Task: estimate the HSE06 result for a gallium substitutional on silicon (Ga(Si)) (site 4 of 8) in monoclinic Ge1 Si4 Sn1 (Pm) (substitution level 1/16).
Answer: computed largest gap near E_F 0.381 eV and computed occupied-unoccupied gap 0.000 eV

Q: What does r²SCAN give for a neutral Ca interstitial in SrCaNI (R3m) (28-atom cell)?
A: The computed largest gap near E_F is 1.633 eV and the computed occupied-unoccupied gap is 0.000 eV.

Task: estimate the HSE06 result for a germanium substitutional on carbon (Ge(C)) in monoclinic C1 N2 Zn1 (C2) (substitution level 1/8).
Answer: computed largest gap near E_F 3.778 eV and computed occupied-unoccupied gap 3.778 eV
As measured, undoped C1 N2 Zn1 (I-42d) has a band gap of 4.32 eV (indirect gap).

Q: What does optB88-vdW give for a neutral potassium-site vacancy (V(K)) in monoclinic K2 Te2 Zn1 (C2/c) (30-atom simulation cell)?
A: The computed largest gap near E_F is 2.083 eV and the computed occupied-unoccupied gap is 0.000 eV.
In experiments on undoped K2 Te2 Zn1 (Ibam), the band gap is 3.0 eV (powder, optical).

Task: estimate the HSE06+SOC result for CdCN2 (R-3m).
Answer: computed largest gap near E_F 3.667 eV and computed occupied-unoccupied gap 3.667 eV

Q: What does HSE06 give for Pb substituting for V in ilmenite-type CuVO3 (R-3) (1 in 8) (remark: doubtful: the cells may be in different spin or electronic states, so their differences needn't come from the stated change)?
A: The computed largest gap near E_F is 0.469 eV, the computed occupied-unoccupied gap is 0.134 eV and the max. atomic spin moment m_s is 0.773 μB.

Task: estimate the HSE06 result for a gallium substitutional on cadmium (Ga(Cd)) in wurtz-stannite Cu₂CdSiS₄ (substitution level 1/4).
Answer: computed largest gap near E_F 0.878 eV, computed occupied-unoccupied gap 0.524 eV, total magnetic moment per cell 1 μB and max. atomic spin moment m_s 0.264 μB
When undoped Cu2CdSiS4 (Pmn21) is measured, the band gap is 2.52 eV (powder, UV/Vis/NIR diffuse reflectance).

Q: What does PBEsol give for an indium substitutional on boron (In(B)) (next to 1 F and 3 O) in trigonal B2 Bi1 F1 O4 (P3₂) (substitution level 1/6)?
A: The computed largest gap near E_F is 3.142 eV and the computed occupied-unoccupied gap is 3.142 eV.
Experimentally, undoped B2 Bi1 F1 O4 (P32) has a band gap of 4.43 eV (powder, 295 K, UV-Vis diffuse reflectance).